HSE06 gives trigonal Ag2GeTeO6 [P-31c, No. 163] a theoretical band gap of 1.75 eV. HSE06 predicts that hexagonal NaCr3Se3 [P63/m, No. 176] has a theoretical band gap of 1.54 eV. r2SCAN predicts that Y2Ir5B2 [R-3m] has a theoretical band gap of 0.00 eV. HSE06 gives RbLaCr2O8 [P4/nnc] a theoretical band gap of 3.83 eV. HSE06 predicts that trigonal Li2SrNiH8 [P-3m1, No. 164] has a theoretical band gap of 1.35 eV. HSE06 predicts that monoclinic BaLaI4 [C2/c, No. 15] has a theoretical band gap of 0.00 eV. HSE06 predicts that monoclinic K2Cu2UTe4 [C2/m, No. 12] has a theoretical band gap of 1.12 eV. HSE06 predicts that monoclinic Ag3Fe(AsO4)2 [C2/m, No. 12] has a theoretical band gap of 2.46 eV. HSE06 predicts that MgMnSiO4 olivine has a theoretical band gap of 4.55 eV. HSE06 predicts that NdEuCuS3 [Pnma] (remark: 4f levels left out) has a theoretical band gap of 1.20 eV. HSE06 gives hexagonal Gd2OSeF2 [P63/m, No. 176] a theoretical band gap of 3.77 eV. r2SCAN predicts that K5Pu3O12 [P-62m] has a theoretical band gap of 0.00 eV. HSE06 predicts that monoclinic Rb6Au2Br3Cl [C2/m, No. 12] has a theoretical band gap of 3.74 eV. HSE06 predicts that rhombohedral TaV3Se8 [R-3m, No. 166] has a theoretical band gap of 0.00 eV. HSE06 predicts that triclinic C24H23NO5S [P1, No. 1] has a theoretical band gap of 2.99 eV. HSE06 predicts that EuH2 [P63/mmc] has a theoretical band gap of 0.16 eV. Experiment gives EuH2 (Pnma) a band gap of 1.85 eV (optical absorption).